PBE+U run on Eu2CdSi3 [No. 70] finished: atomic volume = 24.0 A^3/atom
GFN1-xTB (tight binding) run on w-BN [No. 186], -1.6% biaxial strain in the (11-20) plane finished: atomic volume = 5.7 A^3/atom [measured: unstrained BN (F-43m): volume 5.91 Å³/atom (diffraction)]
PET-MAD-S 1.6 (machine-learned potential) run on NbTi5O12 [C2/m], -1.6% biaxial strain in the (001) plane finished: atomic volume = 10.4 A^3/atom
PET-OMAD-S (machine-learned potential) run on SnO2 [C2/c] finished: atomic volume = 15.9 A^3/atom [measured: SnO2 (P42/mnm): volume 11.91 Å³/atom (diffraction)]
SevenNet-0 (machine-learned potential) run on Ni3TeO6 [R3], -1% biaxial strain in the (0001) plane finished: atomic volume = 10.6 A^3/atom [measured: unstrained Ni3TeO6 (R3): volume 10.34 Å³/atom (diffraction)]
AM05 run on GeS [No. 160], -1.5% biaxial strain in the (0001) plane finished: atomic volume = 19.6 A^3/atom [measured: unstrained GeS (Pnma): volume 20.48 Å³/atom (diffraction)]
MACE-MPA-0 (machine-learned potential) run on B11 ZrAg [No. 129] (remark: doubtful: it relaxed to a cell whose proportions differ from the given one's by over 8%) finished: atomic volume = 20.1 A^3/atom [measured: volume 19.85 Å³/atom (diffraction)]
LDA run on wurtzite InAs [No. 186] finished: atomic volume = 27.3 A^3/atom [measured: InAs (F-43m): volume 27.79 Å³/atom (diffraction)]